Within SevenNet-0 (machine-learned potential), Re7W (space group No. 47) ([100] axis strained uniaxially by +1.5%) is found to have a volume of 15.2 Å³ per atom.
Within PBEsol, rock-salt LiCl (space group Fm-3m) (remark: without LO-TO splitting) is found to have a highest zone-center phonon frequency of 207 cm⁻¹. In experiments on LiCl (Fm-3m), the highest zone-centre phonon is 201 cm⁻¹ (film, far-infrared transmission).
O6Sr2TeZn (space group No. 12) (+0.75% (001) biaxial strain) was studied in PBEsol, where its mean electron effective mass equals 0.38 electron masses.
Within HSE06@PBE, ordered Ge1.5Si1.5N4 (space group No. 174) ((0001) plane strained biaxially by -3%, remaining dimensions unchanged) is found to have a calculated band gap of 5.14 eV.
Ge2MgN4Pb (space group No. 8) (4 GPa) was studied in CHGNet 0.3.0+D3(BJ) (machine-learned potential), where its volume equals 12.9 Å³ per atom.
GaBNP (space group P-6m2) was studied in rev-vdW-DF2, where its density of states within about 0.2 eV of the Fermi level equals 0.259 states/eV per atom.
Within PBE, delta2-MoN ([0001] axis strained uniaxially by -4.5%) is found to have a volume of 9.9 Å³ per atom. Experiment gives unstrained MoN (P63mc) a volume of 10.01 Å³/atom (diffraction).
Within PET-OMAD-S (machine-learned potential), Cd2CuO3 (space group Immm) (+1% biaxial strain in the (100) plane, other dimensions held) is found to have an energy relative to the unstrained cell of 3.051 meV/atom and a mean in-plane stress, positive in tension of 3.957 GPa.
Within LDA, Ca3Cu2O4Cl2 (space group I4/mmm) is found to have a volume of 13.3 Å³ per atom.
Within r²SCAN, Sr2ZrTiO6 (space group Fm-3m) (+2% biaxial strain in the (111) plane) is found to have a lattice constant a of 8.128 Å, a density of 5.079 g/cm³, a mean distance to the nearest neighbour of 2.153 Å, a shortest distance from O to its first shell of neighbours of 1.973 Å, a longest distance from O to its first shell of neighbours of 2.091 Å and a strain normal to the (111) plane of -1.427 %.
ordered Hf0.5Zr0.5O2 (space group No. 7) (-1% (001) biaxial strain) was studied in PBEsol, where its volume equals 10.9 Å³ per atom.
ordered Ga0.5Sc0.5N (space group No. 156) (using the GaAlN2 cell parameters) was studied in GW (G0W0@PBE), where its calculated smallest direct gap equals 4.402 eV.
Within LDA, 1T-TiSe2 (space group P-3m1) (+3% biaxial strain in the (0001) plane) is found to have a density of states within about 0.2 eV of the Fermi level of 0.319 states/eV per atom, a mean Fermi velocity of 3.557 10⁵ m/s, an energy relative to the unstrained cell of 16.31 meV/atom and a mean in-plane stress, positive in tension of 4.233 GPa.
B12Zr (space group No. 225) was studied in PBEsol, where its formation energy equals -0.23 eV per atom.
Within PBE, ordered Hf0.25Zr0.75O2 (space group No. 121) (-3.6% (001) biaxial strain) is found to have a strain normal to the (001) plane of 2.002 %.
Al3B3In2N8 (space group No. 6) was studied in PBEsol, where its hole mass (harmonic mean over directions) equals 0.598 m_e.